crystal  symmetry  system  functional  remark  calculated direct band gap [eV]  experimental value
KGaF₄ (potassium tetrafluorogallate)  I4̄m2  (100) facet, film 3.7 angstroms in thickness  HSE06  doubtful: the result may owe much to the strain of another method's geometry  6.823  -
(101̄0)-oriented wurtzite aluminum nitride surface  -  film 8.1 angstroms in thickness  PBE0@PBE  -  4.629  bulk AlN (2H, P63mc): band gap 6.2 eV (300 K)
CdIn₄As₄S  R3m  -  HSE06  -  0.250  -
LiCuS  P63/mmc  (11-20) surface, 7.8 Å film  B3LYP  -  3.880  -
zinc-blende SiGe  F-43m  (110) surface, 7.9 Å film, hydrogen-capped  PBEsol  -  1.145  -
(110)-oriented gamma-copper(I) bromide surface  -  film 7.9 angstroms in thickness  RPBE  -  1.569  bulk CuBr (F-43m): band gap 3.08 eV
(110)-oriented Pb₄SSe₃ surface  P4/mmm  film 9.1 angstroms in thickness  HSE06  -  1.262  -
Mg3ZnO4  C2/m  -  HSE06  -  5.565  -
(100)-oriented alpha-LiSiNO surface  -  film 7.9 angstroms in thickness  PBE  -  3.533  -
TlCl  Fm-3m  (001) surface, 6.5 Å film  PBE0@PBE  -  5.049  bulk TlCl (Pm-3m): smallest direct gap 3.42 eV
HfZrO₄ (HZO)  Pmmn  -  HSE06@PBE  -  6.213  -
CaSeO₄ (calcium selenate)  I4₁/a  -  HSE06@PBE  -  5.543  -
cubic CsO4Cl  F-43m  (110) surface, 11.4 Å film  PBE  doubtful: the cells may differ in a second way, such as a distortion that only some of them made, so their differences needn't come from the stated change  4.983  -
(100)-oriented SrCaTi₂O₆ surface  I4̄2m  film 5.4 angstroms in thickness  PBE  -  3.296  -
Na₂TeO₃ (sodium tellurite)  Pma2  (100) facet, film 10.6 angstroms in thickness  PBE  -  3.126  -
HfSiTe4  Cmc21  (110) surface, 3.8 Å film  LAK  -  1.795  -
Ga6TeSe3S2  Cm  -  HSE06@PBE  -  1.598  -
3R-YCuO₂  -  -  PBEsol  -  2.678  -
wurtzite AlP  P63mc  -  PBE  -  2.349  AlP (F-43m): smallest direct gap 3.62 eV (experimental value from Madelung's handbook)
epsilon-gallium selenide  -  two-dimensional structure, 2 layers thick  HSE06@PBE  -  2.249  bulk GaSe (P-6m2): smallest direct gap 2.13 eV (10 K, quoted from Cingolani 1988)
Al2PAs  P3m1  (11-20) surface, 7.9 Å film  HSE06@PBE  -  2.456  -
InAlN₂  P3m1  -  PBE0@PBE  -  2.707  Al0.5In0.5N (alloy, wurtzite, P63mc): optical gap 2.56 eV (film, sputtered on sapphire, degenerate n-type 10^20-10^21 cm-3, Burstein-Moss shifted)
wurtzite indium phosphide  -  -  PBE  -  0.503  InP (P63mc): band gap 1.42 eV (nanostructure, 300 K, photoluminescence)
2H-tungsten ditelluride  -  two-dimensional structure, 2 layers thick  LDA  -  1.056  -